DFT results

As measured, unstrained BeSe (zincblende, F-43m) has a smallest direct gap of 5.5 eV (direct gap at zone centre). According to GGA-PBEsol, zincblende beryllium selenide (space group F-43m) ((110) in-plane biaxial strain of +0.8%) has a calculated direct band gap of 4.129 eV.

At the DFT-LDA level, trigonal Hf1 S2 Se4 Sn2 (space group P3m1) shows a calculated band gap E_g of 0.49 eV.

According to LAK, tetragonal Cd3 Co1 Ni2 (space group P4/mmm) (constrained to the CoNi2Ga3 lattice) has a DOS within ~0.2 eV of E_F of 0.484 states/eV per atom.

Experimentally, NiWO4 (P2/c) has an ordered moment of 2.25 μB (for Ni, by neutron diffraction, on a single crystal). At the optB88-vdW level, NiWO4 (space group P2/c) (+0.75% biaxial strain in the (010) plane) (remark: not the ground state) shows a largest single-site spin moment (m_max) of 1.564 Bohr magnetons.

According to B1WC, tetragonal Au1 F1 Ra1 Se1 (space group P4/nmm) ((110) in-plane biaxial strain of -1%) has a calculated band gap E_g of 1.11 eV.

According to r²SCAN+D3(BJ), monoclinic In1 S4 Sb1 (space group P2/m) (under uniaxial strain of -1.5% in the [010] direction, other dimensions fixed) has a calculated direct band gap of 0.996 eV.

According to r²SCAN, hexagonal O1 Y3 (space group P6_322) (constrained to the Sc3O lattice) has a mean distance to the closest neighbouring atom of 2.266 Å and an average nearest-neighbor distance at the 2-coordinate Y site of 2.266 Å.

In the lab, SiC (4H, P63mc) shows a thermal conductivity of 4.8 W/(cm K) (single crystal, 5e+15 carriers per cm³, in the basal plane, 298 K, n-type, steady-state temperature difference). In the lab, SiC (4H, P63mc) at ambient pressure shows a thermal conductivity of 4.9 W/(cm K) (298 K, high purity) and a thermal conductivity of 324 W/(m K) (single crystal, along c, 300 K, semi-insulating). According to GGA-PBEsol, 4H-SiC (space group P63mc) (at 10 GPa) has a lowest optical phonon frequency at Γ (imaginary shown as negative) of 187.9 1/cm, an isotropic average of the lattice thermal conductivity tensor at 300 K of 551.7 W/mK, a basal-plane (⊥ c) lattice thermal conductivity at T = 300 K of 588.3 W/mK, a lattice thermal conductivity κ_L along c at 300 K of 478.5 W/mK and an average lattice thermal conductivity of the isotopically pure crystal at 300 K of 635.1 W/mK.

According to PET-OMat-S (machine-learned potential), rhombohedral Pt1 Ti4 (space group R-3m) has a lowest optical phonon frequency at Γ (imaginary shown as negative) of 132.7 1/cm.

According to HSE, BaMg2Ag4 (space group I4/mmm) has a calculated band gap E_g of 0.00 eV.

At the vdW-DF2 level, trigonal Br6 In1 Rb1 Sn1 (space group P312) (remark: doubtful) shows a hole conductivity effective mass (directional harmonic mean) of 4.989 m₀.

At the BEEF-vdW level, trigonal Ag2 As2 Ba1 Ca1 (space group P-3m1) ((11-20) in-plane biaxial strain of -2%) (remark: without LO-TO splitting) shows a highest Γ-point phonon frequency of 192 1/cm.

At the SCAN+rVV10 level, tetragonal Bi1 La1 O2 Se1 (space group I4mm) (constrained to the LaBiO2Te lattice) shows a calculated direct band gap of 1.305 eV.

According to r²SCAN, orthorhombic As6 Ga1 In5 (space group C222) has a volume of 27.5 Å³ per atom.

At the GGA-PBEsol level, trigonal Be2 Li1 Na1 Sb2 (space group P-3m1) shows a ρ of 4.161 g/cm3, a mean distance to the closest neighbouring atom of 2.629 Å, a length of lattice vector a of 4.130 Å, a unit-cell parameter c of 7.875 Å and an average nearest-neighbor distance at the 3-coordinate Sb site of 2.479 Å.

At the GGA-PBEsol level, triclinic As1 Mg2 P7 (space group P1) ((001) in-plane biaxial strain of +1%) shows an E_strained − E_unstrained of 1.314 meV/atom and an average in-plane stress (tensile positive) of 1.052 GPa.

According to GW (G0W0@HSE06), rhombohedral Al2 Ga2 N5 Sc1 (space group R3m) has a calculated band gap E_g of 4.21 eV.

According to HSE, trigonal Mo2 Se5 Ta2 Te3 (space group P3m1) has a DOS within ~0.4 eV of E_F of 0.157 states/eV per atom, a spin polarisation near the Fermi level of -9.63 % and a largest single-site spin moment (m_max) of 0.485 Bohr magnetons.

According to DD-RSH-CAM+SOC, rhombohedral Mg3 O8 Sn2 Zn1 (space group R-3m) has a calculated band gap E_g of 4.85 eV.

At the PET-MAD-S 1.6 (machine-learned potential) level, triclinic As1 Ga2 In1 N1 P1 (space group P1) shows a longitudinal sound velocity v_l (polycrystalline) of 5.306 km s⁻¹, a transverse sound velocity v_t of the polycrystalline aggregate of 3.006 km s⁻¹ and a θ_D^el of 372.1 K.

According to PET-MAD-S 1.6 (machine-learned potential), cubic Cl2 K1 Rb1 (space group Fm-3m) has a formation enthalpy of -2.21 eV per atom.

At the PBEsol+DMFT level, tetragonal dimanganese boride (space group I4/mcm) shows a largest paramagnetic-state d-shell local moment at long times of 0.352 Bohr magnetons, a largest instantaneous d-shell magnetic moment of 1.978 Bohr magnetons and a quasiparticle mass enhancement 1/Z of 1.469.

At the r²SCAN+D3(BJ) level, orthorhombic Al1 Bi1 In1 Sb1 (space group Pmm2) (remark: doubtful: it includes the strain energy of another functional's geometry) shows a formation enthalpy of -0.11 eV per atom.

At the HSEsol level, trigonal C1 Ge5 (space group P3m1) shows a calculated band gap E_g of 0.00 eV.

According to GGA-PBEsol, monoclinic elemental tin (space group P2_1/m) has a lowest optical phonon frequency at Γ (imaginary shown as negative) of 10.29 1/cm.

At the B1WC level, rhombohedral Te8 Tl3 Y3 Zr1 (space group R-3m) shows a calculated band gap E_g of 0.87 eV.

According to GGA-PBEsol, Mg2AgGaSe4 (space group I-42m) (+2.25% shear strain between [100] and [001]) has a static dielectric constant κ of 9.0.

According to SevenNet-l3i5+D3(BJ) (machine-learned potential), trigonal Ga1 H1 Li1 Sb1 (space group P3m1) has a volume of 18.1 Å³ per atom.

According to GGA-PBEsol, monoclinic Cs1 Nb1 Rb2 Se3 Te1 (space group Cm) (ε_[010] = +3%, uniaxial) (remark: without LO-TO splitting) has a highest Γ-point phonon frequency of 317 1/cm.

According to HSE, tetragonal Al1 Ca1 Si1 (space group P4/nmm) (remark: doubtful: it includes the strain energy of another functional's geometry) has a formation enthalpy of -0.30 eV per atom.

According to r²SCAN, Mg4Pt3AuGa2 (space group C2) has a shortest Mg nearest-neighbour distance of 2.749 Å and a distance from Mg to its farthest first-shell neighbor of 3.262 Å.

According to PET-OMat-S (machine-learned potential), monoclinic Cd2 In3 Mg1 Sc6 (space group C2/m) has a G_VRH of 27.61 GPa, a modulus of elasticity (Hill average) of 72.36 GPa, a maximum phonon frequency at Γ (simulation cell) of 277.6 1/cm, a ν_VRH of 0.311, a longitudinal sound velocity v_l (polycrystalline) of 4.351 km s⁻¹ and a transverse sound velocity v_t of the polycrystalline aggregate of 2.280 km s⁻¹.